Computed values

Task: estimate the r2SCAN+rVV10 result for Al₉Ir₂ [P2₁/c].
Answer: electronic density of states near the Fermi level (within about 0.4 eV) 0.208 states/eV per atom

Task: estimate the MACE-MPA-0 (machine-learned potential) result for epsilon-Ti2N [P42/mnm].
Answer: atomic volume 12 Å^3/atom
In the lab, it shows a volume of 12.37 Å³/atom (diffraction).

Q: What does SevenNet-l3i5 (machine-learned potential) give for AgIn4 [P-6m2]?
A: The atomic volume is 25 Å^3/atom.

Task: estimate the SevenNet-0 (machine-learned potential) result for ScLuO3 [P-3m1] (remark: without LO-TO splitting).
Answer: top zone-centre optical mode 575 1/cm